Simulation summary

DFT (r2SCAN) gives NaMgAs (P4/nmm) (remark: without LO-TO splitting) a maximum zone-center phonon frequency (no LO-TO splitting) of 316 1/cm. DFT (r2SCAN) predicts that Ti5Sr4Si4O22 (C2/m) (remark: without LO-TO splitting) has a maximum zone-center phonon frequency (no LO-TO splitting) of 1107 1/cm. DFT (r2SCAN) gives BaSiB2Se6 (P1) (remark: without LO-TO splitting) a maximum zone-center phonon frequency (no LO-TO splitting) of 625 1/cm. DFT (r2SCAN) predicts that ZnTa2O6 (Pbcn) (remark: without LO-TO splitting) has a maximum zone-center phonon frequency (no LO-TO splitting) of 890 1/cm. DFT (r2SCAN) predicts that ZnAg3F7 (Cm) (remark: has imaginary modes; without LO-TO splitting) has a maximum zone-center phonon frequency (no LO-TO splitting) of 424 1/cm. r2SCAN+rVV10 gives TiAg4Te4 (I-42m) (remark: without LO-TO splitting) a maximum zone-center phonon frequency (no LO-TO splitting) of 250 1/cm. DFT (r2SCAN) predicts that zirconium(IV) sulfide (Fd-3m) (remark: without LO-TO splitting) has a maximum zone-center phonon frequency (no LO-TO splitting) of 330 1/cm. When ZrS2 (P-3m1) is measured, the highest zone-centre phonon is 335 cm⁻¹ (Raman at room temperature). DFT (r2SCAN) predicts that cubic lead titanium oxide (remark: has imaginary modes; without LO-TO splitting) has a maximum zone-center phonon frequency (no LO-TO splitting) of 485 1/cm. Experimentally, PbTiO3 (tetragonal, P4mm) has a highest zone-centre phonon of 794 cm⁻¹ (single crystal, A1(LO3) mode, Raman). DFT (r2SCAN) gives Ti2Sc2O5Se2 (I4/mmm) (remark: without LO-TO splitting) a maximum zone-center phonon frequency (no LO-TO splitting) of 886 1/cm. DFT (r2SCAN) gives tetragonal lithium ytterbium tetrafluoride (remark: without LO-TO splitting) a maximum zone-center phonon frequency (no LO-TO splitting) of 475 1/cm. DFT (r2SCAN) predicts that ScAgF4 (P21/c) (remark: without LO-TO splitting) has a maximum zone-center phonon frequency (no LO-TO splitting) of 558 1/cm. r2SCAN+rVV10 predicts that InCdAsS (R3m) (remark: without LO-TO splitting) has a maximum zone-center phonon frequency (no LO-TO splitting) of 278 1/cm.